Computed values

ordered Hf0.5Zr0.5IrSb (P-42m); PET-OMat-S (machine-learned potential); c44: 60.27 GPa; maximum phonon frequency at Γ (simulation cell): 231.1 cm^-1; formation energy referenced to the P-42m phases of HfIrSb and ZrIrSb: -0.084 meV/atom; polycrystalline Poisson's ratio ν (Hill average): 0.316; longitudinal wave velocity of the polycrystalline aggregate: 4.425 km/s; transverse elastic wave velocity in the polycrystal: 2.295 km/s
WRuCu2 (P4/mmm); MACE-MPA-0 (machine-learned potential); c44: 115.6 GPa; polycrystalline Poisson's ratio ν (Hill average): 0.355; longitudinal wave velocity of the polycrystalline aggregate: 5.227 km/s; transverse elastic wave velocity in the polycrystal: 2.478 km/s; Debye temperature ΘD from the average sound velocity: 348.7 K
Hf3NbAl2 (P-3m1); PET-MAD-S 1.6 (machine-learned potential); c44: 49.04 GPa; polycrystalline Poisson's ratio ν (Hill average): 0.294; longitudinal wave velocity of the polycrystalline aggregate: 4.433 km/s; transverse elastic wave velocity in the polycrystal: 2.395 km/s; Debye temperature ΘD from the average sound velocity: 298.1 K
LaHfAu2Ga2 (P-6m2); MACE-MPA-0 (machine-learned potential); c44: 38.29 GPa; polycrystalline Poisson's ratio ν (Hill average): 0.301; longitudinal wave velocity of the polycrystalline aggregate: 3.671 km/s; transverse elastic wave velocity in the polycrystal: 1.959 km/s; Debye temperature ΘD from the average sound velocity: 235.8 K
Hf3Co2NiSi3 (P3m1); SevenNet-l3i5 (machine-learned potential); c44: 53.39 GPa; polycrystalline Poisson's ratio ν (Hill average): 0.396; longitudinal wave velocity of the polycrystalline aggregate: 4.599 km/s; transverse elastic wave velocity in the polycrystal: 1.907 km/s; Debye temperature ΘD from the average sound velocity: 252.7 K
TaWMo2 (P4/mmm); PET-MAD-S 1.6 (machine-learned potential); c44: 93.14 GPa; polycrystalline Poisson's ratio ν (Hill average): 0.287; longitudinal wave velocity of the polycrystalline aggregate: 4.819 km/s; transverse elastic wave velocity in the polycrystal: 2.635 km/s; Debye temperature ΘD from the average sound velocity: 345.0 K
MnNi3Zn2 (P-3m1); MACE-MPA-0 (machine-learned potential); c44: 43.94 GPa; polycrystalline Poisson's ratio ν (Hill average): 0.362; longitudinal wave velocity of the polycrystalline aggregate: 5.015 km/s; transverse elastic wave velocity in the polycrystal: 2.332 km/s; Debye temperature ΘD from the average sound velocity: 339.9 K
Ag6TeO6 (R-3); MACE-MPA-0 (machine-learned potential); c44: 19.97 GPa; polycrystalline Poisson's ratio ν (Hill average): 0.376; longitudinal wave velocity of the polycrystalline aggregate: 3.101 km/s; transverse elastic wave velocity in the polycrystal: 1.383 km/s; Debye temperature ΘD from the average sound velocity: 186.9 K
GaN; DFT (PBEsol); c44: 92.07 GPa; polycrystalline Poisson's ratio ν (Hill average): 0.259; longitudinal wave velocity of the polycrystalline aggregate: 7.368 km/s; transverse elastic wave velocity in the polycrystal: 4.202 km/s; Debye temperature ΘD from the average sound velocity: 618.5 K; vs measured: C44 = 105 GPa (298 K), Poisson's ratio = 0.183 (298 K), longitudinal speed of sound = 8 km/s (wurtzite), transverse speed of sound = 4.444 km/s (single crystal, average of measured single-crystal elastic constants), Debye temperature = 600 K (wurtzite)
La2BiTe (R-3m); MACE-MPA-0 (machine-learned potential); c44: 40.45 GPa; polycrystalline Poisson's ratio ν (Hill average): 0.289; longitudinal wave velocity of the polycrystalline aggregate: 3.364 km/s; transverse elastic wave velocity in the polycrystal: 1.832 km/s; Debye temperature ΘD from the average sound velocity: 184.9 K
NaTi2TaO6 (R-3); SevenNet-0 (machine-learned potential); c44: 35.55 GPa; maximum phonon frequency at Γ (simulation cell): 537.7 cm^-1; polycrystalline Poisson's ratio ν (Hill average): 0.288; longitudinal wave velocity of the polycrystalline aggregate: 5.299 km/s; transverse elastic wave velocity in the polycrystal: 2.892 km/s; Debye temperature ΘD from the average sound velocity: 415.2 K
CaZn4Si3 (P4/mmm); PET-OMAD-S (machine-learned potential); c44: 42.18 GPa; polycrystalline Poisson's ratio ν (Hill average): 0.320
NbMoO4 (I-4m2); PET-OMAD-S (machine-learned potential); c44: 18.70 GPa; polycrystalline Poisson's ratio ν (Hill average): 0.332; longitudinal wave velocity of the polycrystalline aggregate: 6.975 km/s; transverse elastic wave velocity in the polycrystal: 3.501 km/s; Debye temperature ΘD from the average sound velocity: 522.0 K
CoAg2Al2 (R3m); MACE-MPA-0 (machine-learned potential); c44: 28.08 GPa; polycrystalline Poisson's ratio ν (Hill average): 0.341; longitudinal wave velocity of the polycrystalline aggregate: 4.391 km/s; transverse elastic wave velocity in the polycrystal: 2.158 km/s; Debye temperature ΘD from the average sound velocity: 290.4 K
Hf2Ti2Cr3N7 (R3m); MACE-MPA-0 (machine-learned potential); c44: 112.6 GPa; polycrystalline Poisson's ratio ν (Hill average): 0.308
Fr2Se (Fm-3m); DFT (PBEsol); c44: 4.28 GPa; polycrystalline Poisson's ratio ν (Hill average): 0.326; longitudinal wave velocity of the polycrystalline aggregate: 1.892 km/s; transverse elastic wave velocity in the polycrystal: 0.962 km/s; Debye temperature ΘD from the average sound velocity: 87.15 K
NbW5Mo4 (P4/mmm); MACE-MPA-0 (machine-learned potential); c44: 110.2 GPa; polycrystalline Poisson's ratio ν (Hill average): 0.328; longitudinal wave velocity of the polycrystalline aggregate: 5.925 km/s; transverse elastic wave velocity in the polycrystal: 3.001 km/s; Debye temperature ΘD from the average sound velocity: 396.9 K
PdNi (P3m1); MEAM (force field); c44: 51.30 GPa; polycrystalline Poisson's ratio ν (Hill average): 0.345; longitudinal wave velocity of the polycrystalline aggregate: 5.113 km/s; transverse elastic wave velocity in the polycrystal: 2.484 km/s; Debye temperature ΘD from the average sound velocity: 352.5 K
Hf4ZnAlN2 (P-6m2); PET-OMat-S (machine-learned potential); c44: 80.85 GPa; polycrystalline Poisson's ratio ν (Hill average): 0.254; longitudinal wave velocity of the polycrystalline aggregate: 4.774 km/s; transverse elastic wave velocity in the polycrystal: 2.740 km/s; Debye temperature ΘD from the average sound velocity: 361.1 K
Mn2FeB2 (P4/mbm); SevenNet-l3i5 (machine-learned potential); c44: 157.8 GPa; polycrystalline Poisson's ratio ν (Hill average): 0.331; longitudinal wave velocity of the polycrystalline aggregate: 7.030 km/s; transverse elastic wave velocity in the polycrystal: 3.532 km/s; Debye temperature ΘD from the average sound velocity: 574.2 K
Zr3Ta3NiGe2 (P-62m); PET-OMat-S (machine-learned potential); c44: 73.52 GPa; maximum phonon frequency at Γ (simulation cell): 256.0 cm^-1; formation energy referenced to the P-62m phases of Zr6NiGe2 and Ta6NiGe2: 106.4 meV/atom; polycrystalline Poisson's ratio ν (Hill average): 0.299; longitudinal wave velocity of the polycrystalline aggregate: 4.894 km/s; transverse elastic wave velocity in the polycrystal: 2.618 km/s
LiCuAg2Cl4 (I-42m); PET-OMAD-S (machine-learned potential); c44: 2.53 GPa; maximum phonon frequency at Γ (simulation cell): 326.9 cm^-1; formation energy referenced to the I-42m phases of LiAg3Cl4 and LiCu3Cl4: 3.033 meV/atom; polycrystalline Poisson's ratio ν (Hill average): 0.459; longitudinal wave velocity of the polycrystalline aggregate: 3.098 km/s; transverse elastic wave velocity in the polycrystal: 0.849 km/s
SrSiAs2 (I-42d); PET-OMAD-S (machine-learned potential); c44: 13.45 GPa; polycrystalline Poisson's ratio ν (Hill average): 0.366; longitudinal wave velocity of the polycrystalline aggregate: 3.773 km/s; transverse elastic wave velocity in the polycrystal: 1.734 km/s; Debye temperature ΘD from the average sound velocity: 199.3 K
Cu2FeAlO4 (P-3m1); PET-OMat-S (machine-learned potential); c44: 29.70 GPa; polycrystalline Poisson's ratio ν (Hill average): 0.287; longitudinal wave velocity of the polycrystalline aggregate: 6.638 km/s; transverse elastic wave velocity in the polycrystal: 3.626 km/s; Debye temperature ΘD from the average sound velocity: 550.7 K
Mo3MnAl2C2 (P3m1); PET-OMat-S (machine-learned potential); c44: 111.8 GPa; polycrystalline Poisson's ratio ν (Hill average): 0.271; longitudinal wave velocity of the polycrystalline aggregate: 6.617 km/s; transverse elastic wave velocity in the polycrystal: 3.708 km/s; Debye temperature ΘD from the average sound velocity: 525.2 K
Mg5Pd (P4/mmm); SevenNet-0 (machine-learned potential); c44: 15.34 GPa; polycrystalline Poisson's ratio ν (Hill average): 0.371; longitudinal wave velocity of the polycrystalline aggregate: 4.652 km/s; transverse elastic wave velocity in the polycrystal: 2.108 km/s; Debye temperature ΘD from the average sound velocity: 258.7 K
RuRh2Pt (I4/mmm); PET-OMat-S (machine-learned potential); c44: 175.9 GPa; polycrystalline Poisson's ratio ν (Hill average): 0.263; longitudinal wave velocity of the polycrystalline aggregate: 5.602 km/s; transverse elastic wave velocity in the polycrystal: 3.177 km/s; Debye temperature ΘD from the average sound velocity: 433.0 K
YNb2Ru3 (P4/mmm); PET-OMAD-S (machine-learned potential); c44: 51.11 GPa; polycrystalline Poisson's ratio ν (Hill average): 0.323; longitudinal wave velocity of the polycrystalline aggregate: 5.123 km/s; transverse elastic wave velocity in the polycrystal: 2.620 km/s; Debye temperature ΘD from the average sound velocity: 341.4 K
Co2Ag3Cu (P3m1); SevenNet-0 (machine-learned potential); c44: 22.85 GPa; polycrystalline Poisson's ratio ν (Hill average): 0.369; longitudinal wave velocity of the polycrystalline aggregate: 4.159 km/s; transverse elastic wave velocity in the polycrystal: 1.894 km/s; Debye temperature ΘD from the average sound velocity: 259.2 K
RhBi4 (P4/nbm); MACE-MPA-0 (machine-learned potential); c44: 5.29 GPa; polycrystalline Poisson's ratio ν (Hill average): 0.380; longitudinal wave velocity of the polycrystalline aggregate: 2.612 km/s; transverse elastic wave velocity in the polycrystal: 1.150 km/s; Debye temperature ΘD from the average sound velocity: 127.1 K
Ru2BiO6 (P-31m); MACE-MPA-0 (machine-learned potential); c44: 39.60 GPa; polycrystalline Poisson's ratio ν (Hill average): 0.331; longitudinal wave velocity of the polycrystalline aggregate: 4.439 km/s; transverse elastic wave velocity in the polycrystal: 2.230 km/s; Debye temperature ΘD from the average sound velocity: 315.2 K
BaFeRhP2 (I-4m2); MACE-MPA-0 (machine-learned potential); c44: 34.18 GPa; polycrystalline Poisson's ratio ν (Hill average): 0.278; longitudinal wave velocity of the polycrystalline aggregate: 4.597 km/s; transverse elastic wave velocity in the polycrystal: 2.551 km/s; Debye temperature ΘD from the average sound velocity: 315.4 K